{"formula": "trigonal SrInAlGe2", "sg": "#156", "xc": "HISS", "remark": "without LO-TO splitting", "ω_max(Γ) [cm⁻¹]": 281}
{"formula": "monoclinic Pd2AuIn4", "sg": "#12", "case": "+4.5% [010]/[001] shear strain", "xc": "MACE-MPA-0 (machine-learned potential)", "remark": "without LO-TO splitting", "ω_max(Γ) [cm⁻¹]": 147}
{"formula": "tetragonal AcAgOTe", "sg": "#129", "xc": "DFT (PBEsol)", "remark": "without LO-TO splitting", "ω_max(Γ) [cm⁻¹]": 389}
{"formula": "monoclinic EuCu2Sn2", "sg": "#12", "xc": "hybrid DFT (HSE06)", "remark": "without LO-TO splitting", "ω_max(Γ) [cm⁻¹]": 201}
{"formula": "orthorhombic RuGe2", "sg": "#58", "xc": "hybrid DFT (HSE06)", "remark": "without LO-TO splitting", "ω_max(Γ) [cm⁻¹]": 288}
{"formula": "trigonal ordered In0.5Ga0.5Se", "sg": "#156", "case": "at p = 0.5 GPa", "xc": "r²SCAN+D3(BJ)", "remark": "without LO-TO splitting", "ω_max(Γ) [cm⁻¹]": 273}
{"formula": "monoclinic ordered Sr0.2Ca0.8O", "sg": "#12", "xc": "rigid-ion Morse (force field)", "remark": "without LO-TO splitting", "ω_max(Γ) [cm⁻¹]": 531}
{"formula": "double perovskite Sr2AlTaO6", "sg": "Fm-3m", "xc": "PET-OMat-S (machine-learned potential)", "remark": "without LO-TO splitting", "ω_max(Γ) [cm⁻¹]": 834}
{"formula": "Sn3Si5", "sg": "R3m", "case": "at 2 GPa", "xc": "DFT (PBEsol)", "remark": "without LO-TO splitting", "ω_max(Γ) [cm⁻¹]": 468}
{"formula": "tetragonal Ba2TaO4", "sg": "#139", "xc": "hybrid DFT (HSE06)", "remark": "without LO-TO splitting", "ω_max(Γ) [cm⁻¹]": 531}
{"formula": "VGa", "sg": "Cmcm", "case": "on the lattice of TaGa", "xc": "DFT (PBEsol)", "remark": "without LO-TO splitting", "ω_max(Γ) [cm⁻¹]": 262}
{"formula": "cubic Cd6HfO8", "sg": "#225", "xc": "HISS", "remark": "without LO-TO splitting", "ω_max(Γ) [cm⁻¹]": 635}
{"formula": "zincblende aluminum nitride", "case": "+3.6% [001]/[110] shear strain", "experiment": "AlN (F-43m): highest zone-centre phonon 646 cm⁻¹ (film, infrared spectroscopic ellipsometry)", "xc": "hybrid DFT (HSE06)", "remark": "without LO-TO splitting", "ω_max(Γ) [cm⁻¹]": 678}
{"formula": "tetragonal TiCo2Pt", "sg": "#123", "case": "biaxial ε_∥ = -1.5%, (001) plane", "xc": "DFT (r2SCAN)", "remark": "doubtful; without LO-TO splitting", "ω_max(Γ) [cm⁻¹]": 265}
{"formula": "cubic LiLuNiSn", "sg": "#216", "case": "biaxial ε_∥ = -1%, (001) plane", "xc": "DFT (r2SCAN)", "remark": "without LO-TO splitting", "ω_max(Γ) [cm⁻¹]": 390}
{"formula": "monoclinic ScInAl2N4", "sg": "#10", "xc": "DFT (PBEsol)", "remark": "without LO-TO splitting", "ω_max(Γ) [cm⁻¹]": 657}